Compound	Symmetry	Case	Method	Remark	Result	experiment
Pb$_4$S$_2$SeTe	P4mm, tetragonal	+4.5% uniaxial deformation along [100], cell otherwise fixed	r2SCAN	-	strain energy 14.30 meV/atom; uniaxial stress σ (positive in tension) 3.261 GPa	-
Zr$_4$N	Cmmm, orthorhombic	-	HSE06	-	volume per atom 19 Å³ per atom	-
Ta$_4$WV	P4/mmm, tetragonal	-	PBEsol	-	volume per atom 17 Å³ per atom	-
Rh5Mg	Cmmm	-	PBEsol	-	volume per atom 14 Å³ per atom	-
L11 PtCu	R-3m	+4.5% biaxial strain in the (11-20) plane	LDA	-	DOS near E$_F$ (about ±0.2 eV) 0.468 states/eV per atom; Fermi velocity averaged over the Fermi surface 7.122 10⁵ m/s	-
YMnRuSi2	I-4m2	-	vdW-DF-cx	doubtful: it includes the strain energy of another functional's geometry	excess enthalpy over a mechanical mixture of I4/mmm YMn$_2$Si$_2$ and I4/mmm YRu$_2$Si$_2$ 3.185 meV/atom	-
Zr$_3$PbO$_8$	I$\bar{4}$2m, tetragonal	-	PBEsol	-	heat of formation -2.8 eV/atom	-
YSc$_2$GaN	P4/mmm, tetragonal	-	SevenNet-l3i5 (machine-learned potential)	-	volume per atom 19 Å³ per atom	-
europium dicarbide	I4/mmm, tetragonal	-	PBEsol+U	doubtful: the result may owe much to the strain of another method's geometry	magnetization M 2.3 μB/atom	EuC2 (C2/c): saturation moment per atom = 2.233 μB (ceramic, 2.5 K, vibrating sample magnetometry up to 14 T)
Y$_2$PtCd	Fm$\bar{3}$m, cubic	-	mBEEF	-	DOS near E$_F$ (about ±0.2 eV) 0.532 states/eV per atom; Fermi velocity averaged over the Fermi surface 5.310 10⁵ m/s	-
h-boron nitride	P6$_3$/mmc, hexagonal	under +1.5% shear between [1$\bar{1}$00] and [0001]	HSE06+BSE	-	exciton binding energy (lowest direct state) 0.852 eV; lowest optically allowed excitonic transition energy 5.221 eV; RI at 589 nm (incl. excitons) 2.183	unstrained BN (hexagonal, P63/mmc): exciton binding energy = 130 meV, refractive index = 1.8
Mg$_2$Cd$_2$HgSeTe$_4$	Cm, monoclinic	-1% isotropic strain within the (010) plane	HSE06	-	volume per atom 33 Å³ per atom	-
KIrS$_2$	R3m, rhombohedral	-	LDA	-	computed VBM–CBM gap 1.1 eV	-
CaInAsO	P63mc	-	PBEsol	-	lowest zone-center optical phonon frequency (negative if imaginary) 48.18 cm⁻¹	-
Hf2VMo2	R-3m	+1.2% uniaxial strain along [11-20]	PBEsol	-	volume per atom 17 Å³ per atom	-
PSe$_2$	C2, monoclinic	-	rVV10	-	lowest zone-center optical phonon frequency (negative if imaginary) 27.13 cm⁻¹	-
MgTiRhAl	F-43m	-	HSE06	-	volume per atom 15 Å³ per atom	-
LaAs$_2$O$_4$Br	P4/mmm, tetragonal	-	HSE06	-	heat of formation -1.6 eV/atom	-
Sr$_2$RuGaN	P4/mmm, tetragonal	-	WC	-	DOS near E$_F$ (about ±0.2 eV) 0.439 states/eV per atom	-
SrCuRuGe$_2$	I$\bar{4}$m2, tetragonal	-	HSE06	-	volume per atom 19 Å³ per atom	-
α-PbO2-type stannic oxide	-	+2.4% isotropic strain within the (001) plane	BLYP	-	strain energy 11.18 meV/atom; mean in-plane normal stress in the tension-positive convention 5.820 GPa	-
RbAlS2	C2/c	-	PBEsol	-	heat of formation -1.3 eV/atom	-
Sc$_4$AsP$_2$Te	Cmmm, orthorhombic	-	r2SCAN	-	heat of formation -1.6 eV/atom	-
Ge$_4$SnSSe$_4$	R3m, rhombohedral	-	SOGGA11	-	volume per atom 21 Å³ per atom	-
LuCoC$_2$	Amm2, orthorhombic	-	PBEsol+DMFT	-	largest lasting magnetic moment of any d shell in the paramagnetic regime 0.127 Bohr magnetons; maximum equal-time d-shell moment 1.421 Bohr magnetons; ratio of the quasiparticle effective mass to the band mass 1.257	-
In$_2$GaN$_3$	P$\bar{3}$m1, trigonal	under 15 GPa	HSE06	-	computed VBM–CBM gap 2.1 eV	-
Mg$_6$Hf$_2$ZrIn$_3$	C2/m, monoclinic	-	PBEsol	-	bulk modulus 72 GPa	-
PdRh2	P-3m1	-	PET-OMat-S (machine-learned potential)	-	volume per atom 14 Å³ per atom	-
TiPt$_5$P	P4/mmm, tetragonal	-	r2SCAN	-	DOS near E$_F$ (about ±0.2 eV) 0.558 states/eV per atom	-
Ti$_4$TaCo$_3$	P4/mmm, tetragonal	+1.6% uniaxial deformation along [110], cell otherwise fixed	EAM (force field)	without LO-TO splitting	highest optical phonon frequency at Γ 266 cm⁻¹	-
TiSiC2	P-4m2	-0.5% uniaxial strain along [110]	HSE06	-	computed VBM–CBM gap 1.6 eV	-
GdNi$_4$Sn	Cmmm, orthorhombic	-	PBEsol	-	DOS near E$_F$ (about ±0.2 eV) 0.766 states/eV per atom; electron spin polarization in an energy window around E$_F$ -0.23 %; polycrystalline shear modulus in the Voigt-Reuss-Hill approximation 65.04 GPa; isotropic Young's modulus in the Voigt–Reuss–Hill (VRH) scheme 170.2 GPa; maximum site-projected spin moment 6.908 Bohr magnetons; polycrystalline Poisson's ratio ν (Hill average) 0.309	-